First-principles data

Within DFT-PBEsol, Sc2ZnAl3 (R-3m) (+1.5% equibiaxial strain in (0001)) (remark: without LO-TO splitting) is found to have a maximum zone-center phonon frequency (no LO-TO splitting) of 426 1/cm.
In2Ga2Se3Te (Cm) was studied in r²SCAN+D3(BJ) (remark: without LO-TO splitting), where its maximum zone-center phonon frequency (no LO-TO splitting) equals 283 1/cm.
Ga2AlAsSb2 (P3m1) (under uniaxial strain of +2.25% in the [0001] direction, other dimensions fixed) was studied in PET-OMat-S (machine-learned potential) (remark: without LO-TO splitting), where its maximum zone-center phonon frequency (no LO-TO splitting) equals 305 1/cm.
YNbN2 (R-3m) was studied in PET-OMAD-S (machine-learned potential) (remark: without LO-TO splitting), where its maximum zone-center phonon frequency (no LO-TO splitting) equals 554 1/cm.
Within DFT-PBEsol, Ca4TaNbN6 (C2) (remark: without LO-TO splitting) is found to have a maximum zone-center phonon frequency (no LO-TO splitting) of 645 1/cm.
Within DFT-PBEsol, Au2Te2Se (C2/m) (remark: without LO-TO splitting) is found to have a maximum zone-center phonon frequency (no LO-TO splitting) of 129 1/cm.
Mg2CdO3 (P-3m1) (+1.6% equibiaxial strain in (10-10)) was studied in DFT-PBEsol (remark: without LO-TO splitting), where its maximum zone-center phonon frequency (no LO-TO splitting) equals 566 1/cm.
Within DFT (LDA), Cd3HgTe4 (R3m) (P = 2 GPa) (remark: without LO-TO splitting) is found to have a maximum zone-center phonon frequency (no LO-TO splitting) of 174 1/cm.
indium monosulfide (R-3m) was studied in r²SCAN+D3(BJ) (remark: without LO-TO splitting), where its maximum zone-center phonon frequency (no LO-TO splitting) equals 296 1/cm. Experimentally, InS (Pnnm) has a highest zone-centre phonon of 317.6 cm⁻¹ (single crystal, 300 K, Raman scattering).
Cs2NaMoF6 (Fm-3m) was studied in Hartree-Fock (remark: without LO-TO splitting), where its maximum zone-center phonon frequency (no LO-TO splitting) equals 507 1/cm.
Within DFT-r2SCAN, AgCuHgGeSe4 (I-4) (remark: without LO-TO splitting) is found to have a maximum zone-center phonon frequency (no LO-TO splitting) of 260 1/cm.
Within PET-OMat-S (machine-learned potential), TaPt8 (I4/mmm) (-0.8% [100] uniaxial strain) (remark: without LO-TO splitting) is found to have a maximum zone-center phonon frequency (no LO-TO splitting) of 173 1/cm.
CoSn-type NiIn was studied in DFT-PBEsol (remark: without LO-TO splitting), where its maximum zone-center phonon frequency (no LO-TO splitting) equals 248 1/cm.
NaCuHgSiSSe3 (P1) was studied in SevenNet-0 (machine-learned potential) (remark: without LO-TO splitting), where its maximum zone-center phonon frequency (no LO-TO splitting) equals 497 1/cm.
TiPtGe (P-6m2) was studied in DFT-PBEsol (remark: without LO-TO splitting), where its maximum zone-center phonon frequency (no LO-TO splitting) equals 249 1/cm.
CsCl-type CoSi (Pm-3m) (-0.75% biaxial strain in the (001) plane) was studied in DFT-HSE06 (remark: without LO-TO splitting), where its maximum zone-center phonon frequency (no LO-TO splitting) equals 284 1/cm. In experiments on unstrained CoSi (P213), the highest zone-centre phonon is 420 cm⁻¹ (single crystal, infrared reflectivity).
Within PET-OMat-S (machine-learned potential), LuMo5 (P4/mmm) (remark: without LO-TO splitting) is found to have a maximum zone-center phonon frequency (no LO-TO splitting) of 245 1/cm.
BaSrPtCl (P21/m) was studied in DFT-PBEsol (remark: without LO-TO splitting), where its maximum zone-center phonon frequency (no LO-TO splitting) equals 137 1/cm.
Y2Pd2PBiO2 (P4mm) was studied in DFT-r2SCAN (remark: without LO-TO splitting), where its maximum zone-center phonon frequency (no LO-TO splitting) equals 516 1/cm.
MgNaAgSnS4 (I-4) (+2.4% uniaxial strain along [001]) was studied in DFT-PBEsol (remark: without LO-TO splitting), where its maximum zone-center phonon frequency (no LO-TO splitting) equals 343 1/cm.
LiNi7 (Fm-3m) (with the lattice vectors of PtNi7) was studied in DFT-r2SCAN (remark: without LO-TO splitting), where its maximum zone-center phonon frequency (no LO-TO splitting) equals 437 1/cm.
Mg2AuCu (P4/mmm) was studied in DFT-PBEsol (remark: without LO-TO splitting), where its maximum zone-center phonon frequency (no LO-TO splitting) equals 288 1/cm.
Within DFT-PBEsol, TiRu2NiAl2 (Cmmm) (remark: without LO-TO splitting) is found to have a maximum zone-center phonon frequency (no LO-TO splitting) of 358 1/cm.
RbC2N2Br (C2/m) (with the lattice vectors of KC2N2Br) was studied in DFT-PBEsol (remark: without LO-TO splitting), where its maximum zone-center phonon frequency (no LO-TO splitting) equals 2155 1/cm.